Calculated properties

ScAlN2 [R3m] was studied in PET-OMat-S (machine-learned potential), where its directionally averaged lattice thermal conductivity κL at 300 K equals 72.77 W/(m K), its κL (⊥ c, 300 K) equals 82.93 W/(m K), its κL,c(300 K) equals 52.45 W/(m K) and its isotropic average of the lattice thermal conductivity tensor at 300 K in the absence of isotopic disorder equals 72.83 W/(m K). Measurements on TiPbO3 (P4mm) at ambient pressure find a thermal conductivity of 2 W/(m K) (single crystal) and a thermal conductivity of 5.03 W/(m K) (300 K). tetragonal perovskite TiPbO₃ (at p = 10 GPa) was studied in PET-OMat-S (machine-learned potential), where its directionally averaged lattice thermal conductivity κL at 300 K equals 4.977 W/(m K), its κL (⊥ c, 300 K) equals 5.495 W/(m K), its κL,c(300 K) equals 3.939 W/(m K) and its isotropic average of the lattice thermal conductivity tensor at 300 K in the absence of isotopic disorder equals 4.994 W/(m K).